Calculated properties

In₃Se₄ (R3̄m), (0001) surface by r²SCAN+rVV10 -> surface energy 0.1 J/m²
AuK₂AsS₄ (P2₁/m), (201̄) surface by r²SCAN+rVV10 -> surface energy 0.3 J/m²
Bi₂₈Pb₁₁Sr₂₈K₄ (P23) by r²SCAN+rVV10 -> energy of formation -0.7 eV per atom
SnMgAg₂Te₄ (I4̄), temperature: 300 by Boltzmann equation in PET-MAD, on a structure that the potential relaxed and DFT didn't -> mean lattice thermal conductivity at 300 K by the Boltzmann equation in a learned potential 1.28 W/(m K), lattice thermal conductivity in its best direction at 300 K by the Boltzmann equation in a learned potential 1.31 W/(m K), lattice thermal conductivity in its worst direction at 300 K by the Boltzmann equation in a learned potential 1.23 W/(m K), ratio of the best direction's lattice thermal conductivity to the worst's at 300 K by the Boltzmann equation in a learned potential 1.06, mean lattice thermal conductivity with one isotope of each element at 300 K by the Boltzmann equation in a learned potential 1.29 W/(m K), mean width of the phonons, as a share of their frequency, at 300 K by the Boltzmann equation in a learned potential 3.94 %
trigonal GeSb₂Te₄ by r2SCAN -> density 6.12 g/cm³, energy above competing phases 18 meV/atom, cohesive energy 2.68 eV/atom [lab value: density 6.467 g/cm³ (stable, layered, calculated from lattice parameters)]
YLu₃C₃ (R3c), temperature: 300 by r2SCAN -> lattice thermal conductivity in its best direction at 300 K by the Boltzmann equation in r2SCAN 5.05 W/(m K), mean lattice thermal conductivity with one isotope of each element at 300 K by the Boltzmann equation in r2SCAN 4.36 W/(m K), share of the heat-carrying phonons' scattering that is by four-phonon collisions at 300 K by the Boltzmann equation in r2SCAN 16.5 %, free path beyond which half of the heat is carried at 300 K by the Boltzmann equation in r2SCAN 10.8 nm, lattice thermal conductivity along a at 300 K by the Boltzmann equation in r2SCAN 4.02 W/(m K), lattice thermal conductivity along b at 300 K by the Boltzmann equation in r2SCAN 4.02 W/(m K)
Ru₇LiN (Amm2), (010) surface by r2SCAN -> surface energy 1.0 J/m²
NbNOF₆ (P4₂cm), (112) surface by r²SCAN+rVV10 -> surface energy 0.3 J/m²
V₂Cu₅NaS₈ (P4̄2m), (001) surface by r2SCAN -> surface energy 0.1 J/m²
MgSe (Cmcm) by HSE06 -> theoretical least direct gap 2.66 eV [lab value: MgSe (zincblende, F-43m): band gap 4.0 eV]
Ta₂SmLaO₈ (P2₁) by r2SCAN -> density 8.12 g/cm³, energy above competing phases 13 meV/atom
Li4IrGa2 (R-3m) by r²SCAN, Reuss's bound at 300 K -> Reuss bulk modulus at 300 K by r2SCAN 30.8 GPa
CuAgAsP3 (P21/c) by strained cells' stresses (r²SCAN+rVV10) -> longitudinal modulus, as AMSET was given it 102 GPa
ordered Hg₀.₇₅Cd₀.₂₅O (I4̄2m), (101) surface by r2SCAN -> surface energy 0.4 J/m²
Ga₃Lu (Pm3̄m) by anisotropic Eliashberg theory in r²SCAN -> superconducting temperature by anisotropic Eliashberg theory in r2SCAN 2.3 K [lab value: superconducting temperature 2.3 K]
Pt₂P₂HS₂Cl (Pc) by r2SCAN -> bulk modulus 33 GPa
Zn2W3O8 (P213), temperature: 300, grain: 50 by Boltzmann equation in PET-MAD, on a structure that the potential relaxed and DFT didn't -> mean lattice thermal conductivity at 300 K by the Boltzmann equation in a learned potential 7.12 W/(m K), lattice thermal conductivity in its best direction at 300 K by the Boltzmann equation in a learned potential 7.12 W/(m K), lattice thermal conductivity in its worst direction at 300 K by the Boltzmann equation in a learned potential 7.12 W/(m K), ratio of the best direction's lattice thermal conductivity to the worst's at 300 K by the Boltzmann equation in a learned potential 1.00, mean lattice thermal conductivity with one isotope of each element at 300 K by the Boltzmann equation in a learned potential 7.16 W/(m K), mean width of the phonons, as a share of their frequency, at 300 K by the Boltzmann equation in a learned potential 1.17 %
BiTh3Te2 (P-3m1) by isotropic Eliashberg theory in r²SCAN -> superconducting temperature by isotropic Eliashberg theory in r2SCAN 0.0 K
CaTiO3 (Pna21) by r2SCAN -> energy of formation -3.5 eV per atom [lab value: CaTiO3 (Pnma): formation enthalpy -1661 kJ/mol (298 K, Kubaschewski's thermochemical tables)]
Ir₂PtRbO₆ (Cmmm) by r2SCAN -> theoretical band gap 0.0 eV
BiScLi (F4̄3m) by r2SCAN -> largest atomic moment 0.39 μB, magnetisation 0.00 T, size of the spin polarisation at Fermi level 0.00 %, lead of parallel spins over the best other order -15 meV per magnetic atom
Hf2Zr2CuAu (P4/mmm), (001) surface by r2SCAN -> surface energy 1.4 J/m²
Sc₆O₅N (Pmmm), (011) surface by r2SCAN -> surface energy 1.4 J/m²
Ag₄Li₂Te₃ (P2₁/c) by r²SCAN+D4 with the gap of HSE06, with independent particles -> film's extinction coefficient k at 248 nm 2.11, film's refractive index n at 248 nm 2.14